DFT results

Within PBE, LaNdH6 [R-3m, No. 166] (-1% [11-20] uniaxial strain) is found to have a largest atomic spin magnetic moment of 2.932 Bohr magnetons, a ΔE vs. the undeformed cell of 0.396 meV/atom and an axial stress under uniaxial loading (tensile positive) of -1.099 GPa.

Within r2SCAN, NaBaCoF6 [Cc, No. 9] is found to have a largest atomic spin magnetic moment of 3.250 Bohr magnetons.

Experiment gives NiO (Fm-3m) an ordered moment of 2 μB (rock salt, for Ni), a Poisson's ratio of 0.28 (single crystal, 298 K), a longitudinal speed of sound of 6.58 km/s (298 K), a transverse speed of sound of 3.68 km/s (293 K) and a Debye temperature of 595 K (NaCl structure, calorimetric). rocksalt nickel(II) oxide was studied in PBE (remark: not the ground state; doubtful), where its largest atomic spin magnetic moment equals 1.463 Bohr magnetons, its polycrystalline Poisson's ratio ν (Hill average) equals 0.364, its polycrystalline P-wave velocity equals 5.959 km s⁻¹, its polycrystalline shear wave velocity equals 2.751 km s⁻¹ and its Debye temperature from elastic constants equals 437.9 K.

Within PBE+U, BaSr2Mn2O5 [Immm, No. 71] is found to have a largest atomic spin magnetic moment of 4.310 Bohr magnetons.

Within PBE+U, Sr5MgV3O12 [P31m, No. 157] is found to have a largest atomic spin magnetic moment of 1.020 Bohr magnetons.

Experiment gives YCrO3 (orthorhombic perovskite, Pnma) an ordered moment of 2.45 μB (for Cr, 12 K, neutron powder diffraction). orthorhombic yttrium chromite (magnetic ordering: ferromagnetic) was studied in PBE+U, where its largest atomic spin magnetic moment equals 2.807 Bohr magnetons.

Within PBEsol, Ba2ZnReO6 [Fm-3m] is found to have a largest atomic spin magnetic moment of 0.380 Bohr magnetons.

Within PBE+U, La2FeO4 [Cmce] is found to have a largest atomic spin magnetic moment of 3.670 Bohr magnetons.

La2ScTiO6 [P4/mmm] was studied in PBE (remark: doubtful), where its largest atomic spin magnetic moment equals 0.285 Bohr magnetons.

As measured, LiMnO2 (Pmmn) at ambient pressure has an ordered moment of 3.69 μB (for Mn, 11 K, neutron powder diffraction). LiMnO2 [P2/c] (at 6 GPa) was studied in revPBE, where its largest atomic spin magnetic moment equals 3.378 Bohr magnetons.

As measured, Y2MnNiO6 (P21/c) has an ordered moment of 3.12 μB (for Mn, 10 K, neutron powder diffraction). Y2MnNiO6 [P-6m2, No. 187] was studied in PBE, where its largest atomic spin magnetic moment equals 2.971 Bohr magnetons.

Within PBE+U, Hg4InFeO7 [P63/mmc, No. 194] is found to have a largest atomic spin magnetic moment of 4.290 Bohr magnetons.

Within PBE+U, Gd2Ir2O5S2 [I4/mmm] is found to have a largest atomic spin magnetic moment of 6.850 Bohr magnetons.

Ni3AuAl [P213, No. 198] was studied in PBE, where its largest atomic spin magnetic moment equals 0.000 Bohr magnetons.

Within LDA+U, MnCl2 (manganese chloride) [C2/m, No. 12] (-3% (001) biaxial strain) is found to have a largest atomic spin magnetic moment of 4.568 Bohr magnetons.

La2MnSnO6 [C2/m] (-1% uniaxial strain along [100]) was studied in PBEsol, where its largest atomic spin magnetic moment equals 3.970 Bohr magnetons, its ΔE vs. the undeformed cell equals 0.607 meV/atom and its axial stress under uniaxial loading (tensile positive) equals -1.390 GPa.

Within PBE, Co7Si4 [P-6m2, No. 187] (magnetic moments reversed on every other (11-20) plane) is found to have a largest atomic spin magnetic moment of 0.915 Bohr magnetons and an energy relative to the ferromagnetically initialized state of -2.89 meV per Co atom.

Within HSE06, CrMnO4 [Cmmm, No. 65] is found to have a largest atomic spin magnetic moment of 2.521 Bohr magnetons.

Within LDA, Bi2RuAlO6 [Fm-3m, No. 225] (remark: doubtful) is found to have a largest atomic spin magnetic moment of 0.000 Bohr magnetons.

Within PW91, EuCdZnP2 [P3m1] is found to have a largest atomic spin magnetic moment of 6.732 Bohr magnetons.

NaAg2MnF6 [P21/c, No. 14] was studied in PBE+U, where its largest atomic spin magnetic moment equals 3.850 Bohr magnetons.

CoZnTe2 [P-4m2, No. 115] was studied in revPBE, where its largest atomic spin magnetic moment equals 1.676 Bohr magnetons.

Within PBE, La2Ni5B2 [R-3m, No. 166] is found to have a largest atomic spin magnetic moment of 0.000 Bohr magnetons.

In experiments on MnO2 (rutile, P42/mnm), the ordered moment is 2.34 μB (for Mn, neutron scattering). MnO2 (manganese dioxide) [I41/amd, No. 141] was studied in LDA (remark: not the ground state), where its largest atomic spin magnetic moment equals 2.622 Bohr magnetons and its energy relative to the Fd-3m phase equals -9.86 meV/atom.